First-principles data

At the PBE+D3(BJ) level, a neutral selenium vacancy defect (site 1 of 3) in ordered WS0.5Se1.5 (P3m1) (periodic cell with 24 atoms) shows a calculated width of the largest electronic gap close to EF of 0.524 eV and a calculated ε(lowest unoccupied) − ε(highest occupied) of 0.524 eV.

Experiment gives the (111) surface of Ag (Fm-3m) a work function of 4.6 eV (fcc, (111) face, 300 K, UPS secondary electron cutoff). At the r2SCAN+SOC level, the (111) face of face-centered cubic silver (11.7 Å thick layer) shows a work function Φ of 4.47 eV.

At the HSE06@PBE level, the (010) face of AlGa2As2Sb (Cm) (8.4 Å thick layer) shows an E_vac − E_CBM of 3.70 eV.

According to PBE+D3(BJ), MoZrS4 (Pmmn) has a formation enthalpy of -1.15 eV atom⁻¹.